Simulation summary

Compound  Space group  System  Theory  Remark  Result  experimental value
Re3V3Pt2  P-6m2  -  revPBE  doubtful: it includes the strain energy of another functional's geometry  ΔE_f -0.2 eV/atom  -
sulvanite Cu3NbS4  -  ε_[001] = +2%, uniaxial  MACE-MPA-0 (machine-learned potential)  -  V/N 22 Å³ per atom  unstrained Cu3NbS4 (P-43m): volume = 20.80 Å³/atom (294 K, diffraction)